DFT results

With SCAN0, we obtain for wurtzite BeS (space group P63mc) (-1.5% biaxial strain in the (11-20) plane) a mean atomic volume of 13.9 A^3/atom. With SCAN+rVV10, we obtain for CaRhN (space group P42/mmc) a mean atomic volume of 15.9 A^3/atom. With vdW-DF-C09, we obtain for CuBiW2O8 (space group P1) a mean atomic volume of 13.1 A^3/atom. Experimentally, it has a volume of 13.12 Å³/atom (diffraction). With r2SCAN-L, we obtain for Zn3Se2Te (space group P3m1) a mean atomic volume of 24.9 A^3/atom.